Crystal, Symmetry, System, Method, Remark, Highest optical phonon frequency at Γ [cm^-1], experiment
pyrite-type lead dioxide, -, -, PET-MAD-S 1.6+D3(BJ) (machine-learned potential), without LO-TO splitting, 548, PbO2 (P42/mnm): highest zone-centre phonon = 653 cm⁻¹ (Raman)
Fe8Co2AlSn, "I4/mmm, tetragonal", -, PET-OMat-S (machine-learned potential), without LO-TO splitting, 316, -
half-Heusler HfIrSb, -, -, DFT-PBEsol, without LO-TO splitting, 179, -
LaNiO2, P4/mmm, "-2.4% biaxial strain in the (001) plane, other dimensions held", HSEsol, doubtful; without LO-TO splitting, 652, -
Heusler TiCo2Al, Fm-3m, -, DFT-r2SCAN, without LO-TO splitting, 352, -
Ga3AlN2Sb2, "R3m, rhombohedral", -, DFT-PBEsol, without LO-TO splitting, 702, -
Zn3CdS4, "Amm2, orthorhombic", -, Stillinger-Weber (force field), without LO-TO splitting, 573, -
TiV2Co6Sn3, "Immm, orthorhombic", at 8 GPa, PET-OMat-S (machine-learned potential), without LO-TO splitting, 283, -
In4AsSb3, R3m, -, PET-OMAD-S (machine-learned potential), without LO-TO splitting, 204, -
RhNiSi4, "R-3m, rhombohedral", -, DFT-PBEsol, without LO-TO splitting, 378, -
Pb2SnGeP4, "I-4, tetragonal", -, DFT-r2SCAN, without LO-TO splitting, 356, -
HfPd2Ag, I4/mmm, -, DFT-PBEsol, without LO-TO splitting, 182, -
BaSrCa2Sn2, Pmn21, -, SevenNet-l3i5+D3(BJ) (machine-learned potential), without LO-TO splitting, 160, -
SrHOBr, P63mc, -, r²SCAN+D3(BJ), without LO-TO splitting, 3746, -
Ba2Sb, "Fm-3m, cubic", -, DFT-HSE06, without LO-TO splitting, 107, -
Ga5P4Sb, "Cm, monoclinic", on the lattice of Ga5As4Sb, MACE-MPA-0 (machine-learned potential), without LO-TO splitting, 314, -
Co5Pd, P-3m1, at 5 GPa, DFT-PBEsol, without LO-TO splitting, 293, -
InGaSSe, R3m, -, r²SCAN+D3(BJ), without LO-TO splitting, 313, -
B2 CoFe, Pm-3m, -2% biaxial strain in the (111) plane, DFT-PBEsol, without LO-TO splitting, 273, -
In2CdF4, "I4/mmm, tetragonal", +3.6% biaxial strain in the (001) plane, r²SCAN+rVV10, without LO-TO splitting, 361, -
L12 ZrPt3, -, +1.5% biaxial strain in the (001) plane, DFT-r2SCAN, without LO-TO splitting, 167, -
NaIn3P2Te2, "P-4m2, tetragonal", -, CHGNet 0.3.0+D3(BJ) (machine-learned potential), without LO-TO splitting, 249, -
AgAuS, "P21/m, monoclinic", +2% biaxial strain in the (100) plane, rVV10, without LO-TO splitting, 292, -
WFe5, P-62m, on the lattice of WNi5, SevenNet-0 (machine-learned potential), without LO-TO splitting, 259, -
InAlP2, "P-4m2, tetragonal", -1.5% biaxial strain in the (100) plane, DFT-r2SCAN, without LO-TO splitting, 437, -
Zr3Nb3C4, C2, -, DFT-PBEsol, without LO-TO splitting, 665, -
cadmium cyanamide, "I-42d, tetragonal", -1.5% biaxial strain in the (100) plane, DFT-PBEsol, without LO-TO splitting, 2067, -
HfNb2C, "Cmmm, orthorhombic", -, MACE-MPA-0 (machine-learned potential), without LO-TO splitting, 561, -
Ni4CdSb, "C2/m, monoclinic", -, DFT-r2SCAN, without LO-TO splitting, 227, -
Mg2Y3Sc, "P4/mmm, tetragonal", "+3% uniaxial strain along [100], other dimensions held", DFT-r2SCAN, without LO-TO splitting, 215, -
LaRu2GeP, "I4mm, tetragonal", -1% biaxial strain in the (001) plane, DFT-PBEsol, without LO-TO splitting, 380, -
Cr2Ta2C3, "C2/m, monoclinic", +2% biaxial strain in the (010) plane, DFT-PBEsol, without LO-TO splitting, 725, -